Computed values

Crystal	Space group	System	Method	Remark	Result	expt.
Co7Pb	I4/mmm	-	DFT-PBEsol	-	magnetic moment 1.21 μB/atom	-
WMo₂Nb₃C₂N₄	Cm	-	r2SCAN+rVV10	-	near-Fermi-level density of states (DOS, window half-width ≈ 0.4 eV) 0.289 states/eV per atom	-
Ni₄PdCo₂Fe	P4̄m2	-	DFT (r2SCAN)	-	near-Fermi-level density of states (DOS, window half-width ≈ 0.2 eV) 0.706 states/eV per atom; spin polarization near the Fermi level -61.60 %; highest spin magnetic moment among all atomic sites 3.003 μB	-
LiCN	Cc	at 0.5 GPa	hybrid DFT (HSE06)	-	bulk modulus B0 28 GPa	-
PbSnSSe	P2/m	-	DFT-PBEsol	-	cell volume per atom 25.9 Å^3/atom	-
CuIrN₄	Cmmm	-	HISS	without LO-TO splitting	highest phonon wavenumber at q = 0 (without LO–TO splitting) 850 cm^-1	-
NbZr₅C₂As₂	Amm2	-	TM	doubtful: it includes the strain energy of another functional's geometry	heat of formation -1.05 eV per atom	-
W₅NbTa₂	Fmmm	-	rev-vdW-DF2	-	near-Fermi-level density of states (DOS, window half-width ≈ 0.4 eV) 0.529 states/eV per atom	-
Cd₅FeZr₆	Immm	at 4 GPa	r2SCAN+SOC	-	near-Fermi-level density of states (DOS, window half-width ≈ 0.4 eV) 0.657 states/eV per atom	-
CuGdOSe	P4/nmm	-	hybrid DFT (HSE06)	-	heat of formation -2.14 eV per atom	-
PdPt₄FeAs	P4/mmm	-	DFT-PBEsol	-	near-Fermi-level density of states (DOS, window half-width ≈ 0.4 eV) 0.566 states/eV per atom; highest spin magnetic moment among all atomic sites 3.355 μB; Ku -3.166 MJ/m³; orbital magnetic moment μL of the most magnetic species 0.037 μB	-
GaScY₂N₄	Pmm2	-	DFT-PBEsol	-	cell volume per atom 12.4 Å^3/atom	-
NaO₂Cl	Cmcm	-	vdW-DF2	without LO-TO splitting	highest phonon wavenumber at q = 0 (without LO–TO splitting) 692 cm^-1	-
Cr₂InLuO₈	P3̄m1	-	optB88-vdW	-	theoretical electronic band gap 1.63 eV	-
lanthanum fluoride	P6₃/mmc	-	LC-ωPBE	-	theoretical electronic band gap 15.33 eV	LaF3 (P-3c1): band gap 11.2 eV (at an unstated temperature)
Ba₂SOCl₂	C2	-	HSE12s	-	electron effective mass 0.95 m0	-
LuAgCuAl	F-43m	-	DFT (LDA)	-	theoretical electronic band gap 0.00 eV	-
PdRhTi₆	Pm3̄	-	DFT (r2SCAN)	-	cell volume per atom 15.8 Å^3/atom	-
chlorine	C2/m	-	DFT (LDA)	-	electron effective mass 0.74 m0	-
Ag2Bi2O2SSe	P4mm	-	r2SCAN+D3(BJ)	-	electron effective mass 0.24 m0	-
CaCu	P63/mmc	-	hybrid DFT (HSE06)	doubtful	near-Fermi-level density of states (DOS, window half-width ≈ 0.2 eV) 0.425 states/eV per atom	-
Zn₂NiSc₃	P3̄m1	-	PET-MAD-S 1.6 (machine-learned potential)	-	cell volume per atom 17.4 Å^3/atom	-
ZrSnS2Te2	P-3m1	-	r2SCAN+rVV10	-	cell volume per atom 27.8 Å^3/atom	-
Sn₄Pt	Ccce	-	HSE12	-	cell volume per atom 23.4 Å^3/atom	volume 23.39 Å³/atom (diffraction)